According to PET-MAD-S 1.6 (machine-learned potential), ZnAt₂ in I4̄2d has a Voigt–Reuss–Hill shear modulus of 6.73 GPa, a modulus of elasticity (Hill average) of 17.17 GPa, an elastic stiffness coefficient c11 of 17.48 GPa, an elastic stiffness coefficient c12 of 7.55 GPa, an elastic stiffness coefficient c13 of 11.68 GPa and an elastic stiffness coefficient c33 of 20.60 GPa. At the DFT-LDA level, Cu6Ga2N in Fm-3m (remark: doubtful) shows a density of states within about 0.2 eV of the Fermi energy of 0.391 states/eV per atom. According to HSE06 hybrid DFT, rock-salt MgO has a calculated band gap E_g of 6.51 eV. Measurements on it find a band gap of 7.5 eV (cubic). According to rVV10, As₄Te₄SeS in P2/m has an atomic volume of 27.4 Å³ per atom. At the SevenNet-l3i5+D3(BJ) (machine-learned potential) level, Ga₄SnBi₂Se in I4̄2m shows a lowest zone-center optical phonon frequency (negative if imaginary) of 21.82 cm^-1. At the r2SCAN meta-GGA level, LaPt2Au in C2/m shows a calculated band gap E_g of 0.00 eV. According to DFT (PBEsol), CsF₃ in R3̄m has a formation enthalpy of -1.52 eV per atom. At the DD-r2SCANH level, tetragonal BaMoO₄ shows a calculated min. direct gap of 7.044 eV. When it is measured, the optical gap is 4.43 eV (at an unstated temperature, by optical absorption, on a single crystal). According to r2SCAN meta-GGA, Sr₂CuO₃ in Immm (+1% (010) biaxial strain) has a lattice parameter a of 3.545 angstrom, a lattice constant b of 3.904 angstrom, a c of 12.71 angstrom, a volumetric mass density of 5.413 g/cm3, a mean nearest-neighbour distance of 2.148 angstrom and a shortest center-to-vertex distance in the Cu coordination polyhedron of 1.952 angstrom. In the lab, Sr2CuO3 (orthorhombic, linear Cu-O chains, Immm) shows a = 12.709, b = 3.914, c = 3.499 Å (powder X-ray diffraction, on the paper's own axes). At the r2SCAN meta-GGA level, Sr₂Al₂Si₂PN₅ in P1 shows a formation enthalpy of -1.24 eV per atom. At the r2SCAN meta-GGA level, CuInBi in P6₃mc shows a density of states within about 0.2 eV of the Fermi energy of 0.435 states/eV per atom. According to HSE06 hybrid DFT, C15 LaPt₂ in Fd3̄m has a calculated band gap E_g of 0.00 eV. In the lab, it shows a band gap of 0 eV (a metal, no gap). At the r2SCAN meta-GGA level, Ba₂SrAs₂ in P3̄m1 ((0001) biaxial strain, ε_∥ = +1.5%, ε_⊥ = 0) shows a strain-induced change in total energy of 4.157 meV per atom and a mean in-plane normal stress in the tension-positive convention of 1.178 GPa. According to PBEsol0, InVO₄ in Cmcm has a calculated band gap E_g of 5.36 eV. At the DFT (PBEsol) level, spinel Ni₂GeO₄ (pressure: 16 GPa) shows a highest spin magnetic moment among all atomic sites of 1.551 Bohr magnetons. Experiment gives Ni2GeO4 (cubic, Fd-3m) at ambient pressure an ordered moment of 2.2 μB (for Ni, 4.2 K). According to DFT (PBEsol), InTe in Immm has an atomic volume of 29.0 Å³ per atom. When InTe (Fm-3m) is measured, the volume is 29.22 Å³/atom (diffraction).